RS-DDH predicts that Ti3La4O12 (R-3, no. 148) has a calculated largest spacing between adjacent energy levels near the Fermi level of 4.855 eV and a calculated E_LUMO − E_HOMO of 4.855 eV. When Ti3La4O12 (R-3) is measured, the band gap is 3.95 eV (powder, diffuse reflectance onset).
r2SCAN+D3(BJ) gives ordered NbMo0.5W0.5Se4 (Pm, no. 6) (remark: doubtful: the cell may not be fully relaxed) a mixing energy relative to NbMoSe4 and NbWSe4 in the R3m structure of -1.227 meV per atom.
r2SCAN gives B19 TiAu (Pmma) a net spin moment of 0.57 μB per atom.
r2SCAN predicts that Al_Cu[0] in Al6Cu3Sr2 (P31m, no. 157) (33-atom cell) has a mean outward relaxation of the nearest neighbours around the defect of 0.098 Å and a maximum host-atom displacement Δr_max of 0.128 Å.
r2SCAN gives a ZnCa(110) slab (Pm-3m, no. 221) (15.3 Å film) a surface energy of 0.72 J m-2.
HISS predicts that Ga5NPAs3 (Imm2, no. 44) has a calculated band gap Eg of 1.20 eV.
PBE0 gives Hg_Ga in alpha-gallium(III) oxide (1 in 16) a calculated largest spacing between adjacent energy levels near the Fermi level of 2.870 eV, a calculated E_LUMO − E_HOMO of 0.000 eV, a net spin magnetization integrated over the cell of 1 Bohr magnetons and a largest local magnetic moment (spin contribution) of 0.202 Bohr magnetons. When undoped Ga2O3 (α, corundum, R-3c) is measured, the band gap is 5.1 eV.
PBEsol gives Zn_Cu in Cu2CaO4 (I4_1/a, no. 88) (1 in 8) (remark: doubtful) a calculated largest spacing between adjacent energy levels near the Fermi level of 0.205 eV.